DFT results

Li₄Cl₃Br (P4/mmm) / GGA-PBEsol / volume 18 A^3/atom
HfSiC₂ (Cm), (001) plane strained biaxially by -2% / DFT-LDA / volume 11 A^3/atom
KAg2Cl3 (Immm) / SevenNet-l3i5 (machine-learned potential) / volume 25 A^3/atom
CaFCl (P4/nmm), (001) plane strained biaxially by -0.75% / DFT-LDA / volume 16 A^3/atom [expt.: unstrained CaFCl (P4/nmm): volume 17.23 Å³/atom (diffraction)]
SnSiO₄ (Pmn2₁) / vdW-DF-C09 / volume 10 A^3/atom
intermetallic TmTb₂Ni₃Ga₈ (Immm) / GGA-PBE / volume 17 A^3/atom
gallium aluminum oxide (GaAlO₃) (R-3) / PET-OMat-S (machine-learned potential) / volume 9 A^3/atom
GeSi₃C₄ (Pmm2), at a pressure of 2 GPa / GFN1-xTB (tight binding) / volume 12 A^3/atom
magnesium cadmium mercury sulfide (Mg₂Cd₃Hg₃S₈) (P222) / PET-OMAD-S+D3(BJ) (machine-learned potential) / volume 24 A^3/atom
intermetallic CoPtNi (I4mm) / EAM (force field) / volume 12 A^3/atom
InAl₄P₂As₃ (R3m), uniaxial strain ∥ [0001]: +1% / PET-OMAD-S (machine-learned potential) / volume 23 A^3/atom
Cd3PSb (Pmm2), -1% biaxial strain in the (001) plane / GGA-PBEsol / volume 26 A^3/atom